1. Li2NbAsO6 (space group R-3): SevenNet-l3i5 (machine-learned potential) (remark: without LO-TO splitting) maximum zone-center phonon frequency (no LO-TO splitting) 821 cm-1
2. GeO₄Sn (space group Cmmm), uniaxially strained by +1.2% along [010]: PBE+D3 (remark: without LO-TO splitting) maximum zone-center phonon frequency (no LO-TO splitting) 726 cm-1
3. GePd₂Si (space group Pmn2₁): PET-OMat-S (machine-learned potential) (remark: without LO-TO splitting) maximum zone-center phonon frequency (no LO-TO splitting) 348 cm-1
4. NiAs-type PtSb (space group P6₃/mmc): PET-OMAD-S (machine-learned potential) (remark: without LO-TO splitting) maximum zone-center phonon frequency (no LO-TO splitting) 181 cm-1
5. PbSi3C2Ge2 (space group P3m1): GFN1-xTB (tight binding) (remark: without LO-TO splitting) maximum zone-center phonon frequency (no LO-TO splitting) 657 cm-1
6. CaC2 (space group I4/mmm): PET-OMAD-S (machine-learned potential) (remark: without LO-TO splitting) maximum zone-center phonon frequency (no LO-TO splitting) 1856 cm-1; vs observed: highest zone-centre phonon = 1864 cm⁻¹ (powder, Raman at room temperature)
7. tantalum phosphide (space group P6̄m2): r²SCAN (remark: without LO-TO splitting) maximum zone-center phonon frequency (no LO-TO splitting) 366 cm-1; vs observed: TaP (I41md): highest zone-centre phonon = 411 cm⁻¹ (single crystal, Raman at room temperature)
8. CdMgS₂ (space group R3m), +2% isotropic strain within the (0001) plane: PET-OMat-S (machine-learned potential) (remark: without LO-TO splitting) maximum zone-center phonon frequency (no LO-TO splitting) 317 cm-1
9. AlB2-type vanadium diboride (space group P6/mmm), uniaxially strained by +0.8% along [11̄00]: PBE (remark: without LO-TO splitting) maximum zone-center phonon frequency (no LO-TO splitting) 916 cm-1
10. Pb2ZrTiO6 (space group Amm2): MACE-MPA-0 (machine-learned potential) (remark: doubtful: it relaxed to a cell whose proportions differ from the given one's by over 8%; without LO-TO splitting) maximum zone-center phonon frequency (no LO-TO splitting) 786 cm-1
11. AuH₂Zn (space group P4/mmm): PBEsol (remark: without LO-TO splitting) maximum zone-center phonon frequency (no LO-TO splitting) 2280 cm-1
12. InScS3 (space group P63/mmc): PBEsol (remark: without LO-TO splitting) maximum zone-center phonon frequency (no LO-TO splitting) 412 cm-1